Zn7Ru (Fm-3m), -2% [001] uniaxial strain by r²SCAN → V/N 13.7 A^3/atom
Al2MnBa2O6 (R-3m) by LDA → largest single-site spin moment (m_max) 4.173 μ_B
TlCu2Se2 (I4/mmm) by PET-OMat-S (machine-learned potential) → formation energy per atom -0.25 eV/atom; vs measured: formation enthalpy = -118.6 kJ/mol, or -0.2459 eV/atom (298 K, EMF of cells with a Cu+ solid electrolyte)
La6SbBi5 (C2/m), -0.75% [100] uniaxial strain by PBEsol → electronic DOS in a window of about ±0.4 eV centered on the Fermi energy 0.214 states/eV per atom, energy relative to the unstrained structure 0.345 meV/atom, uniaxial stress (+ tensile, − compressive) -0.401 GPa
YGeTaO6 (P312), -3% isotropic strain within the (0001) plane by N12 → directional harmonic mean hole mass ⟨1/mh*⟩⁻¹ 2.129 mₑ, median photon energy of the optical transitions 9.088 eV, energy relative to the unstrained structure 25.39 meV/atom, average in-plane normal stress (+ tensile, − compressive) -11.23 GPa
PbMo3Nb3Ge (R3), +2% [0001] uniaxial strain by HSEsol+SOC → theoretical band-gap energy 0.00 eV
Ni3Rh2 (I4/mmm) by PET-OMat-S (machine-learned potential) → C44 139.9 GPa, VRH Poisson's ratio 0.308, longitudinal wave velocity of the polycrystalline aggregate 5.670 km/s, isotropic aggregate VS 2.987 km/s, elastic Debye temperature θD 431.8 K
ordered Cd0.6Zn0.4S0.2Te0.8 (Cm), at 1 GPa by r²SCAN → V/N 29.7 A^3/atom